Simulation summary

Experiment gives Ti3Ag (P4/mmm) a volume of 17.31 Å³/atom (diffraction). We ran EAM (force field) on Ti3Ag (Imm2) and found that its atomic volume is 17.9 Å³/atom. Experimentally, AlNi (Pm-3m) has a volume of 11.96 Å³/atom (diffraction). We ran DFT-PBE on AlNi (C2/m) and found that its atomic volume is 13.0 Å³/atom. We ran DFT-PBE on NaLiMgC2O6 (R3) and found that its atomic volume is 10.7 Å³/atom. We ran MACE-MPA-0 (machine-learned potential) on Zr3SnO8 (I-42m) and found that its atomic volume is 11.8 Å³/atom. When K2WBr3Cl3 (Fmm2) is calculated with DFT-r2SCAN, the atomic volume is 28.7 Å³/atom. When In2ScSbSe3Te3 (Imm2) is calculated with DFT-PBEsol, the atomic volume is 27.2 Å³/atom. We ran DFT-r2SCAN on InGa2As3 (Cm) and found that its atomic volume is 24.5 Å³/atom. In the lab, Pd2Si (P-62m) shows a volume of 13.94 Å³/atom (diffraction). When Pd2Si (P-62m) is calculated with PET-OMat-S (machine-learned potential), the atomic volume is 14.4 Å³/atom. In experiments on GeO2 (P42/mnm), the volume is 9.22 Å³/atom (diffraction). When alpha-cristobalite GeO2 is calculated with PBE+D3(BJ), the atomic volume is 14.1 Å³/atom. We ran SevenNet-0 (machine-learned potential) on InAl5N3P3 (P1) and found that its atomic volume is 15.8 Å³/atom. Experimentally, La2CrO6 (C2/c) has a volume of 14.26 Å³/atom (diffraction). We ran DFT-PBEsol on La2CrO6 (I-42m) and found that its atomic volume is 15.5 Å³/atom. When NaSnSb (P63mc) is calculated with DFT-PBEsol, the atomic volume is 31.0 Å³/atom. We ran MACE-MPA-0 (machine-learned potential) on BC2N (P2221) and found that its atomic volume is 6.0 Å³/atom. When HfWZr4Ti2N8 (I4/mmm) is calculated with DFT-PBE, the atomic volume is 11.3 Å³/atom. We ran vdW-DF on Al3GaP2As2 (Pm) and found that its atomic volume is 23.2 Å³/atom. We ran DFT-PBEsol on MgCd3Se2S2 (Pm) and found that its atomic volume is 25.8 Å³/atom. When Li (P63/mmc) is measured, the volume is 21.34 Å³/atom (78 K, diffraction). We ran DFT-PBEsol on hexagonal close-packed Li and found that its atomic volume is 20.1 Å³/atom. We ran DFT-PBE on ZrSiGeO6 (P2) and found that its atomic volume is 18.7 Å³/atom. We ran DFT-PBEsol on PtPdGeSi (Pmc21) and found that its atomic volume is 15.3 Å³/atom. We ran DFT-PBE on D019 Ti3In and found that its atomic volume is 18.2 Å³/atom. Experiment gives CsSn2Cl5 (I4/mcm) a volume of 30.91 Å³/atom (diffraction). We ran PET-OMAD-S (machine-learned potential) on CsSn2Cl5 (I4/mcm) and found that its atomic volume is 29.4 Å³/atom. When Si3GeO8 (Immm) is calculated with rigid-ion Morse (force field), the atomic volume is 8.6 Å³/atom. When Cd2Zn2SeS3 (Fmm2) is calculated with DFT-PBEsol, the atomic volume is 22.7 Å³/atom. When Al4AsSb3 (P-43m) is calculated with DFT-PBEsol, the atomic volume is 27.6 Å³/atom. When Ga3AlAs4 (R3m) is calculated with PET-OMAD-S (machine-learned potential), the atomic volume is 22.8 Å³/atom. We ran PET-OMAD-S (machine-learned potential) on Mg4Zn2S3Te3 (Cm) and found that its atomic volume is 26.1 Å³/atom. Measurements on C (P63/mmc) find a volume of 8.82 Å³/atom (diffraction). When graphite (C) (P63/mmc) is calculated with rev-vdW-DF2, the atomic volume is 8.7 Å³/atom. In the lab, Ge (Fd-3m) shows a volume of 22.63 Å³/atom (298 K, diffraction). We ran MACE-MPA-0 (machine-learned potential) on Ge (Ia-3) and found that its atomic volume is 21.7 Å³/atom. We ran SevenNet-l3i5 (machine-learned potential) on W4Mo (Fmmm) and found that its atomic volume is 16.1 Å³/atom. We ran SevenNet-0 (machine-learned potential) on NaLiO8Cl2 (Amm2) and found that its atomic volume is 13.6 Å³/atom. As measured, LaSO (Cmce) has a volume of 19.43 Å³/atom (diffraction). We ran DFT-PBE on LaSO (Cmce) and found that its atomic volume is 19.7 Å³/atom. We ran bond-order (force field) on Cd4Te3Se (P-43m) and found that its atomic volume is 32.3 Å³/atom.